Calculated properties

Within PET-OMat-S (machine-learned potential), Cd4Zn4S6TeSe (space group Fmm2) is found to have a bulk modulus of 55 GPa.
Within GGA-PBE, Ag4SO (space group P-43m, no. 215) is found to have a bulk modulus of 56 GPa.
Ag3Al4 (space group I4/mmm) was studied in SevenNet-l3i5 (machine-learned potential), where its bulk modulus equals 91 GPa.
Within MACE-MPA-0 (machine-learned potential), Y3ScIn2N6 (space group Pmmm) is found to have a bulk modulus of 155 GPa.
Within LDA, Sn2SiGeO8 (space group Immm, no. 71) is found to have a bulk modulus of 243 GPa.
Within PET-OMat-S (machine-learned potential), NbTa2C3 (space group P-3m1, no. 164) is found to have a bulk modulus of 304 GPa.
FeScHf5Sb2 (space group Amm2, no. 38) was studied in MACE-MPA-0 (machine-learned potential), where its bulk modulus equals 107 GPa.
Within rev-vdW-DF2, rhombohedral P (remark: doubtful: differences from other cells or methods may come from unequal k-meshes, smearings or other settings) is found to have a bulk modulus of 65 GPa. In experiments on it, the bulk modulus is 46 GPa (rhombohedral, powder, high-pressure phase, extrapolated to zero pressure, diamond anvil XRD).
Li4H4SeSO10 (space group P1, no. 1) was studied in MACE-MPA-0 (machine-learned potential), where its bulk modulus equals 32 GPa.
Au was studied in EAM (force field), where its bulk modulus equals 167 GPa. When it is measured, the bulk modulus is 173.5 GPa (single crystal, from literature single-crystal elastic constants).
Within MACE-MPA-0 (machine-learned potential), HfSn2SiO8 (space group P-1) is found to have a bulk modulus of 232 GPa.
zinc-blende GaSb (space group F-43m) was studied in GGA-PBE, where its bulk modulus equals 46 GPa. When it is measured, the bulk modulus is 56.5 GPa.